First-principles data

| compound | space group | measured | functional | B_0 [GPa] |
|---|---|---|---|---|
| Ba3Pd7Cu2 | R-3m, rhombohedral | - | r2SCAN | 90 |
| post-perovskite NaZnF3 | - | bulk modulus = 69.88 GPa (synchrotron X-ray diffraction in a diamond anvil cell) | r2SCAN | 73 |
| Ba2NiSn6 | P-3m1, trigonal | - | r2SCAN | 32 |
| LaIr2GaGe | P4/nmm, tetragonal | - | r2SCAN | 155 |
| Mg2SnSiAs4 | I-4 | - | r2SCAN+rVV10 | 61 |
| Sr3WO6 | C2/m, monoclinic | - | r2SCAN | 115 |
| LaPt3Zn2 | P6/mmm, hexagonal | - | r2SCAN | 155 |
| Li3CaMnN3 | R-3 | - | r2SCAN | 94 |
| Sr3AgFe2O8 | Pmm2, orthorhombic | - | r2SCAN+U | 134 |
| Rh3AuZn4 | Pmmm, orthorhombic | - | r2SCAN | 181 |
| Rh2In2Sn | P-3m1, trigonal | - | r2SCAN | 135 |
| NiGeS3 | C2/m, monoclinic | - | r2SCAN+rVV10 | 30 |